We ran r2SCAN meta-GGA on Nb3BaO6 (space group No. 160) and found that its near-Fermi-level density of states (DOS, window half-width ≈ 0.2 eV) is 0.309 states/eV per atom. When AlZrHf2 (space group No. 25) ((010)-plane biaxial strain: +0.8%) is calculated with r2SCAN meta-GGA, the calculated bandgap is 0.00 eV. We ran rigid-ion Morse (force field) on GeSi3O8 (space group Cmmm) (-2.25% uniaxial strain along [010]) and found that its E(ε) − E(0) is 6.333 meV atom⁻¹ and its stress along the uniaxial loading direction (positive for tension) is -10.76 GPa. When Ga2TeSe (space group R3m) is calculated with PBE+D3(BJ), the E_f is -0.41 eV per atom. When InGaPAs (space group Pm) is calculated with PET-MAD-S 1.6 (machine-learned potential), the E_f is -0.40 eV per atom. We ran DFT (PBE) on L10 NiFe (space group P4/mmm) (+1% biaxial strain in the (001) plane) and found that its lattice constant a is 2.543 Å, its unit-cell parameter c is 3.549 Å, its crystallographic density D_x is 8.288 g cm⁻³, its mean nearest-neighbor separation is 2.526 Å, its shortest bond length from Ni to its first coordination sphere is 2.526 Å and its longest center-to-vertex distance in the Ni coordination polyhedron is 2.543 Å. In experiments on unstrained NiFe (tetrataenite, P4/mmm), the density is 8.275 g/cm³ (calculated from cell). In experiments on unstrained NiFe (tetrataenite, tetraauricupride type, P4/mmm), a = 2.533, c = 3.582 Å (primitive tetragonal cell, Z=1). When Pd2PbO3 (space group No. 65) (pressurized to 12 GPa) is calculated with r2SCAN meta-GGA, the V/N is 13.0 Å³/atom. When dhcp Al (space group No. 194) ((0001)-plane biaxial strain: +1%) is calculated with DFT (PBEsol), the V/N is 16.3 Å³/atom. In experiments on unstrained Al (Fm-3m), the volume is 16.41 Å³/atom (diffraction). We ran MACE-MPA-0 (machine-learned potential) on SnVTl4F12 (space group No. 164) and found that its lowest Γ-point phonon frequency excluding acoustic modes (imaginary reported as negative) is 26.10 cm-1. When AuInSb2 (space group No. 115) is calculated with PET-MAD-S 1.6 (machine-learned potential) (remark: doubtful: it relaxed to a cell whose proportions differ from the given one's by over 8%), the bulk modulus B is 40 GPa. When SnSi3 (space group P3m1) (+3.6% uniaxial strain along [1-100]) is calculated with HSE06 hybrid DFT, the calculated E_g (direct) is 0.239 eV. When antifluorite ReK2Br6 ((001) plane strained biaxially by +2.4%, remaining dimensions unchanged) is calculated with DFT (PBEsol) (remark: not the ground state), the calculated bandgap is 0.73 eV.